crystal	symmetry	case	functional	calculated energy gap [eV]	expt.
α-PbO2-type SnO<sub>2</sub>	-	-	HSEsol	3.08	SnO2 (Pbcn): band gap 3.74 eV (film, optical transmission)
Ge<sub>4</sub>SnS<sub>3</sub>Se<sub>2</sub>	I4/mmm	at 1 GPa	revTPSS	0.00	-